formula, space group, system, method, result, measured
ScTaSbP, P-6m2, -, PET-OMat-S (machine-learned potential), elastic stiffness constant C44 83.34 GPa, -
PbZrSi2O8, Pmmm, 2.5 GPa, PET-MAD-S 1.6 (machine-learned potential), volume 11 A^3/atom, -
A-type Y2O3, P-3m1, +1% biaxial strain in the (0001) plane, revPBE, volume 14 A^3/atom, unstrained Y2O3 (Ia-3): volume = 14.91 Å³/atom (diffraction)
TiTaSi2, Cmmm, under biaxial strain of +1.6% in the (010) plane, LDA, volume 15 A^3/atom, -